At the LDA level, monoclinic CdZn<sub>5</sub>O<sub>6</sub> in #8 shows a theoretical largest eigenvalue gap in the neighborhood of the Fermi level of 0.304 eV and a theoretical energy separation between the highest filled and lowest empty states of 0.304 eV. At the PBEsol level, chalcopyrite ZnSiP<sub>2</sub> shows a theoretical largest eigenvalue gap in the neighborhood of the Fermi level of 1.152 eV and a theoretical energy separation between the highest filled and lowest empty states of 1.152 eV. Experiment gives it a band gap of 2.08 eV (300 K, pseudodirect, reflectance spectra). At the HSE06+D3(BJ) level, Sr3Bi2S4Te2 in R-3m shows a theoretical largest eigenvalue gap in the neighborhood of the Fermi level of 1.578 eV and a theoretical energy separation between the highest filled and lowest empty states of 1.578 eV. At the HSE06 level, trigonal Ga<sub>3</sub>Al<sub>3</sub>AsSb<sub>5</sub> in #156 shows a theoretical largest eigenvalue gap in the neighborhood of the Fermi level of 0.889 eV and a theoretical energy separation between the highest filled and lowest empty states of 0.889 eV. According to r²SCAN, a neutral vacancy on the Al sublattice (V<sub>Al</sub>) (site 3 of 3) in orthorhombic InAl<sub>3</sub>P<sub>3</sub>As in #25 (32-atom supercell) (remark: doubtful: the moment doesn't fit the electron count, so bands are partly filled on this k-mesh) has a theoretical largest eigenvalue gap in the neighborhood of the Fermi level of 1.225 eV and a theoretical energy separation between the highest filled and lowest empty states of 0.000 eV. At the PBEsol level, a Sn substitutional on vanadium (Sn<sub>V</sub>) in orthorhombic TaVO<sub>5</sub> in #62 (1/4 substitution) (remark: doubtful) shows a theoretical largest eigenvalue gap in the neighborhood of the Fermi level of 2.298 eV. At the PBE0 level, low-pressure Mg<sub>3</sub>BN<sub>3</sub> shows a theoretical largest eigenvalue gap in the neighborhood of the Fermi level of 3.305 eV and a theoretical energy separation between the highest filled and lowest empty states of 3.305 eV. According to HISS, Cd substituting for Ga in ScZnGaO4 in Imma (1 in 4) has a theoretical largest eigenvalue gap in the neighborhood of the Fermi level of 3.634 eV, a net μ<sub>spin</sub> per cell of 1 μB and a maximum atom-resolved spin moment of 0.175 μB. At the r²SCAN level, a Cd substitutional on Pb (Cd<sub>Pb</sub>) (3-fold site) in red lead (Pb<sub>3</sub>O<sub>4</sub>) (1/12 substitution) shows a theoretical largest eigenvalue gap in the neighborhood of the Fermi level of 1.823 eV and a theoretical energy separation between the highest filled and lowest empty states of 1.823 eV. Experiment gives Pb3O4 (P42/mbc) a band gap of 2.1 eV (n-type). At the r²SCAN level, a neutral O vacancy (next to 1 Ta) in FeTa2O6 in C2/m (36-atom cell) (remark: doubtful) shows a theoretical largest eigenvalue gap in the neighborhood of the Fermi level of 0.522 eV and a theoretical energy separation between the highest filled and lowest empty states of 0.034 eV. According to DD-r2SCANH, orthorhombic In<sub>2</sub>AlP<sub>3</sub> in #21 has a theoretical largest eigenvalue gap in the neighborhood of the Fermi level of 2.459 eV and a theoretical energy separation between the highest filled and lowest empty states of 2.459 eV. According to rVV10, delafossite CuInO<sub>2</sub> has a theoretical largest eigenvalue gap in the neighborhood of the Fermi level of 0.376 eV and a theoretical energy separation between the highest filled and lowest empty states of 0.376 eV. At the WC level, monoclinic K<sub>2</sub>Cu<sub>2</sub>GeS<sub>4</sub> in #13 shows a theoretical largest eigenvalue gap in the neighborhood of the Fermi level of 1.403 eV and a theoretical energy separation between the highest filled and lowest empty states of 1.403 eV. When K2Cu2GeS4 (monoclinic) is measured, the band gap is 2.3 eV (single crystal). According to HSE06, a neutral vacancy on the S sublattice (V<sub>S</sub>) (site 3 of 3) in rhombohedral CdS in #160 (24-atom supercell) has a theoretical largest eigenvalue gap in the neighborhood of the Fermi level of 2.219 eV and a theoretical energy separation between the highest filled and lowest empty states of 2.219 eV. In experiments on undoped CdS (P63mc), the band gap is 2.41 eV. According to DD-RSH-CAM, K substituting for Cs (6-fold site) in Cs3IrF6 in C2/m (1 in 9) has a theoretical largest eigenvalue gap in the neighborhood of the Fermi level of 8.266 eV and a theoretical energy separation between the highest filled and lowest empty states of 8.266 eV. At the HSE06 level, Hf substituting for Sc in LaScTl2Se4 in P2/m (1 in 4) shows a theoretical largest eigenvalue gap in the neighborhood of the Fermi level of 1.370 eV and a theoretical energy separation between the highest filled and lowest empty states of 0.000 eV. According to HSE06, rhombohedral In<sub>7</sub>As<sub>4</sub>Sb<sub>3</sub> in #146 has a theoretical largest eigenvalue gap in the neighborhood of the Fermi level of 0.293 eV and a theoretical energy separation between the highest filled and lowest empty states of 0.293 eV. According to HSE06, a Fe substitutional on Al (Fe<sub>Al</sub>) in monoclinic AlNbO<sub>4</sub> in #12 (with 12.5% iron) has a theoretical largest eigenvalue gap in the neighborhood of the Fermi level of 3.901 eV, a theoretical energy separation between the highest filled and lowest empty states of 3.901 eV, a net μ<sub>spin</sub> per cell of 5 μB and a maximum atom-resolved spin moment of 4.120 μB. According to DD-r2SCANH, Hg substituting for Zn in ZrCuSiAs-type LaZnAsO in P4/nmm (1 in 8) has a theoretical largest eigenvalue gap in the neighborhood of the Fermi level of 1.386 eV and a theoretical energy separation between the highest filled and lowest empty states of 1.386 eV. Experiment gives undoped LaZnAsO (tetragonal ZrCuSiAs-type, P4/nmm) a band gap of 1.5 eV (quoted from earlier work). At the r²SCAN level, ScAg5O9 in P1 (far pair) shows a theoretical largest eigenvalue gap in the neighborhood of the Fermi level of 0.601 eV and a theoretical energy separation between the highest filled and lowest empty states of 0.601 eV. According to HSE06, a Cu substitutional on Fe (Cu<sub>Fe</sub>) in trigonal Ba<sub>3</sub>CaFe<sub>2</sub>O<sub>9</sub> in #164 (1/6 substitution) (remark: doubtful) has a theoretical largest eigenvalue gap in the neighborhood of the Fermi level of 1.073 eV. At the HSE06 level, a P substitutional on Sb (P<sub>Sb</sub>) in trigonal GaAl<sub>5</sub>As<sub>5</sub>Sb in #156 (1/4 substitution) shows a theoretical largest eigenvalue gap in the neighborhood of the Fermi level of 1.365 eV and a theoretical energy separation between the highest filled and lowest empty states of 1.365 eV. According to PBEsol, a neutral vacancy on the O sublattice (V<sub>O</sub>) (next to 4 Sc) in triclinic Sc<sub>3</sub>AuO<sub>6</sub> in #2 (30-atom supercell) has a theoretical largest eigenvalue gap in the neighborhood of the Fermi level of 1.262 eV and a theoretical energy separation between the highest filled and lowest empty states of 1.262 eV. At the rVV10 level, a Se substitutional on S (Se<sub>S</sub>) in CdI2-type SiS<sub>2</sub> (with 3.12% selenium) shows a theoretical largest eigenvalue gap in the neighborhood of the Fermi level of 1.216 eV and a theoretical energy separation between the highest filled and lowest empty states of 1.216 eV. At the PBEsol level, a neutral vacancy on the Cd sublattice (V<sub>Cd</sub>) (site 2 of 2) in orthorhombic Cd<sub>2</sub>ZnS<sub>3</sub> in #31 (24-atom supercell) shows a theoretical largest eigenvalue gap in the neighborhood of the Fermi level of 1.243 eV and a theoretical energy separation between the highest filled and lowest empty states of 0.000 eV. At the LDA level, SrBiAsO5 in P-1 shows a theoretical largest eigenvalue gap in the neighborhood of the Fermi level of 3.246 eV and a theoretical energy separation between the highest filled and lowest empty states of 3.246 eV. According to HSE06, monoclinic Ga<sub>5</sub>As<sub>2</sub>Sb<sub>3</sub> in #8 has a theoretical largest eigenvalue gap in the neighborhood of the Fermi level of 0.752 eV and a theoretical energy separation between the highest filled and lowest empty states of 0.752 eV. At the SOGGA11-X level, trigonal Ti<sub>2</sub>SnPtS<sub>8</sub> in #156 shows a theoretical largest eigenvalue gap in the neighborhood of the Fermi level of 2.610 eV and a theoretical energy separation between the highest filled and lowest empty states of 2.610 eV. At the HSE06 level, a Sb substitutional on S (Sb<sub>S</sub>) (next to 6 Mg) in hexagonal MgPbSSe in #187 (1/8 substitution) shows a theoretical largest eigenvalue gap in the neighborhood of the Fermi level of 0.491 eV and a theoretical energy separation between the highest filled and lowest empty states of 0.000 eV. At the r²SCAN level, a neutral Bi vacancy (site 2 of 2) in Cs3RbAg2Bi2 in Pm (32-atom cell) shows a theoretical largest eigenvalue gap in the neighborhood of the Fermi level of 0.605 eV and a theoretical energy separation between the highest filled and lowest empty states of 0.195 eV. At the LDA level, a Cl substitutional on Se (Cl<sub>Se</sub>) in orthorhombic W<sub>3</sub>MoS<sub>6</sub>Se<sub>2</sub> in #44 (1/4 substitution) shows a theoretical largest eigenvalue gap in the neighborhood of the Fermi level of 0.709 eV and a theoretical energy separation between the highest filled and lowest empty states of 0.000 eV. At the r²SCAN level, an In substitutional on Pb (In<sub>Pb</sub>) in orthorhombic BaPbHf<sub>2</sub>O<sub>6</sub> in #38 (1/4 substitution) (remark: doubtful) shows a theoretical largest eigenvalue gap in the neighborhood of the Fermi level of 1.664 eV.